First-principles data

We ran RPBE on α-aluminium and found that its cell volume per atom is 17 Å³ per atom. Experiment gives it a volume of 16.41 Å³/atom (diffraction).
We ran DFT-PBEsol on CoNiGeSi [P21] and found that its cell volume per atom is 12 Å³ per atom.
We ran DFT (LDA) on layered hexagonal scandium(III) nitride and found that its calculated minimum direct band gap is 1.040 eV. As measured, ScN (rock-salt, Fm-3m) has a smallest direct gap of 2.1 eV.
We ran HSE06@PBE on Ga5InN6 [Cm] and found that its calculated energy band gap is 2.4 eV.